triclinic Cs3B3Se10 (space group P-1, triclinic) | r2SCAN+rVV10 | volume per atom: 28.5 Å3/atom; vs experimental value: volume = 28.71 Å³/atom (diffraction)
orthorhombic Hf3SnO8 (space group Immm, orthorhombic) | r2SCAN+rVV10 | volume per atom: 12.4 Å3/atom
huntite-type SmAl3(BO3)4 | r2SCAN+rVV10 | volume per atom: 9.1 Å3/atom
tetragonal SmCoSi (space group P4/nmm, tetragonal), spin-restricted | r2SCAN meta-GGA | volume per atom: 18.6 Å3/atom
cubic thallium sesquioxide | r2SCAN+rVV10 | volume per atom: 14.7 Å3/atom; vs experimental value: volume = 14.65 Å³/atom (diffraction)
monoclinic magnesium metaborate (space group C2/c, monoclinic) | r2SCAN meta-GGA | volume per atom: 7.8 Å3/atom
Ti2Si2O7 (space group C2/m) | HSE06 hybrid DFT | volume per atom: 11.0 Å3/atom
DyNiAl (space group P-62m) | r2SCAN meta-GGA | volume per atom: 17.8 Å3/atom